[DFT-r2SCAN] triclinic Li6Nb2O7 (P-1), P replacing O (site 3 of 4), 14.3% P: lattice constant a = 5.489 Å, lattice constant b = 5.390 Å, lattice constant c = 6.306 Å, mean distance from the doped site to its 6 nearest neighbours = 2.454 Å, change in volume per atom = 10.22 %
[DFT-HSE06] trigonal CaAlSiH (P3m1): lattice constant a = 4.126 Å, lattice constant c = 4.726 Å, density = 2.292 g/cm³, mean distance to the nearest neighbour = 2.085 Å, shortest distance between two atoms = 1.741 Å; vs lab value: a = 4.133, c = 4.761 Å (powder)
[DFT-HSE06] Sc2Ga2GeO8 (C2/m): lattice constant a = 11.44 Å, lattice constant b = 3.005 Å, lattice constant c = 9.881 Å
[DFT-r2SCAN] Ba4Mg3Ag (P4/mmm), Au substituting for Mg (14-fold site), 1 in 12: lattice constant a = 4.233 Å, lattice constant c = 17.41 Å, mean distance from the doped site to its 14 nearest neighbours = 3.894 Å, change in volume per atom = -2.107 %
[DFT-HSE06] orthorhombic zinc selenide (Pmmn): lattice constant a = 4.033 Å, lattice constant b = 12.43 Å, lattice constant c = 6.031 Å, density = 4.760 g/cm³, mean distance to the nearest neighbour = 2.453 Å, shortest distance between two atoms = 2.443 Å; vs lab value: ZnSe (cubic, F-43m): density = 5.266 g/cm³ (300 K)
[DFT-r2SCAN] Na2CaSnBr6 (R3): lattice constant a = 7.413 Å, lattice constant c = 20.05 Å
[DFT-PBEsol] GdV4Mn3O12 (Im-3), Co substituting for Mn, 1 in 6: lattice constant a = 7.340 Å, mean distance from the doped site to its 4 nearest neighbours = 1.929 Å, change in volume per atom = -0.863 %
[DFT-r2SCAN] orthorhombic TiSn2 (Fddd): lattice constant a = 5.713 Å, lattice constant b = 9.759 Å, lattice constant c = 19.28 Å, density = 7.050 g/cm³, mean distance to the nearest neighbour = 2.856 Å, shortest distance between two atoms = 2.830 Å